[r²SCAN] Hf2O8TiW (C222, #21): density of electronic states g(E) within roughly 0.4 eV on either side of the Fermi level = 0.276 states/eV per atom, spin polarization P close to the Fermi level = 84.37 %, largest single-site spin moment (m_max) = 1.280 Bohr magnetons
[r²SCAN] NiPt (R-3m, #166), spins alternating (0001) planes: density of electronic states g(E) within roughly 0.4 eV on either side of the Fermi level = 1.140 states/eV per atom, largest single-site spin moment (m_max) = 0.873 Bohr magnetons; vs observed: Ni0.5Pt0.5 (alloy, Fm-3m): ordered moment = 0.28 μB (for Ni, magnetic diffuse neutron scattering)
[LDA] bismuth iridate (Fd-3m, #227), +1.5% biaxial strain in the (111) plane: density of electronic states g(E) within roughly 0.4 eV on either side of the Fermi level = 0.352 states/eV per atom
[r²SCAN+D4] As2Ga2NSb (P3m1, #156), on the lattice of Ga2AlNAs2: density of electronic states g(E) within roughly 0.4 eV on either side of the Fermi level = 0.356 states/eV per atom
[GGA-PBEsol] Ag9Cu3Sn4 (Pm, #6), -4.5% biaxial strain in the (010) plane, other dimensions held: density of electronic states g(E) within roughly 0.4 eV on either side of the Fermi level = 0.232 states/eV per atom, avg. in-plane stress (+ = tension) = -14.21 GPa
[GGA-PBEsol] Al3CoCu8Ti4 (P4/mmm, #123): density of electronic states g(E) within roughly 0.4 eV on either side of the Fermi level = 0.773 states/eV per atom, spin polarization P close to the Fermi level = -9.94 %, largest single-site spin moment (m_max) = 1.279 Bohr magnetons
[r²SCAN] BrCoLaNb2O7 (P4/mmm, #123), -1.5% biaxial strain in the (001) plane: density of electronic states g(E) within roughly 0.4 eV on either side of the Fermi level = 0.236 states/eV per atom, spin polarization P close to the Fermi level = -97.67 %, largest single-site spin moment (m_max) = 2.635 Bohr magnetons, energy relative to the unstrained structure = 4.532 meV per atom, avg. in-plane stress (+ = tension) = -3.143 GPa
[r²SCAN] Co8Hf (I4/mmm, #139), spins alternating (001) planes: density of electronic states g(E) within roughly 0.4 eV on either side of the Fermi level = 1.395 states/eV per atom, largest single-site spin moment (m_max) = 1.435 Bohr magnetons